Simulation summary

Compound	Space group	Case	Theory	Remark	Result	observed
MnFePd6	Fm-3m	+1.5% biaxial strain in the (001) plane	DFT-r2SCAN	-	density of states within about 0.2 eV of the Fermi level 0.632 states/eV per atom; largest spin moment on one atom 4.108 μB	-
tungsten phosphide	P6_3/mmc, No. 194	P = 2.5 GPa, initial structure type NiAs	DFT-PBEsol	-	calculated band gap 0.0 eV	WP (B31, Pnma) at ambient pressure: band gap = 0 eV (a metal, no gap)
Li2TiF6	P42/mnm	-	PET-MAD-S 1.6 (machine-learned potential)	-	volume 11 Å³/atom	volume = 10.64 Å³/atom (diffraction)
Ti4VN5	R-3m, No. 166	+1.5% equibiaxial strain in (11-20)	MACE-MPA-0 (machine-learned potential)	-	volume 10 Å³/atom	-
Al2NP	P-6m2, No. 187	-	rev-vdW-DF2	-	volume 20 Å³/atom	-
Ti2Nb2Co5Ni	P4/mmm, No. 123	ε_[110] = -0.75%, uniaxial	DFT-PBE	-	density of states within about 0.2 eV of the Fermi level 1.076 states/eV per atom; spin polarisation near the Fermi level 12.98 %; largest spin moment on one atom 1.143 μB; energy relative to the unstrained cell 0.466 meV/atom; uniaxial stress, positive in tension -1.450 GPa	-
CuAsPCl	P3m1, No. 156	-	MACE-MPA-0+D3(BJ) (machine-learned potential)	-	formation energy -0.2 eV/atom	-
InSbSe3	-	atomically thin sheet, at the lattice parameters of BiSbSe3	MS2	doubtful	electron affinity 4.7 eV	-
MgMnSe2	Cm, No. 8	under biaxial strain of +1.5% in the (001) plane, other dimensions fixed	DFT-PBE	-	mean distance to the nearest neighbour 2.586 Å; shortest distance from Se to its first shell of neighbours 2.563 Å; longest distance from Se to its first shell of neighbours 2.635 Å	-
rock-salt titanium mononitride	Fm-3m, No. 225	+1.6% equibiaxial strain in (111)	DFT (LDA)	-	density of states within about 0.2 eV of the Fermi level 0.418 states/eV per atom; mean Fermi velocity 7.031 10⁵ m/s	-
ordered Hf0.5Ti0.5WO4	Cmm2, No. 35	+0.75% equibiaxial strain in (001)	DFT-PBE	-	lattice constant a 6.910 Å; lattice constant b 6.930 Å; lattice constant c 5.884 Å; density 8.510 g/cm³; mean distance to the nearest neighbour 1.995 Å; shortest distance from Ti to its first shell of neighbours 2.001 Å	-
PrFeIrSi2	P4/nmm, No. 129	-	DFT-PBE	-	lattice constant a 4.127 Å; lattice constant c 9.783 Å	-
monoclinic CDP	P2_1/m, No. 11	-	HSE06@PBE	-	calculated smallest direct gap 7.304 eV	-
In3Al4P3As4	R3m, No. 160	-	DFT-r2SCAN	-	hole mass (harmonic mean over directions) 0.264 m_e	-
LiFeS2	C2/m, No. 12	-	DFT-PBEsol	not the ground state	density 3.771 g/cm³; mean distance to the nearest neighbour 2.343 Å; lattice constant a 5.837 Å; lattice constant b 3.382 Å; lattice constant c 5.994 Å; β of the conventional cell 109.1 °	-
stage-1 rubidium graphite	-	-	DFT-r2SCAN	-	volume 13 Å³/atom	-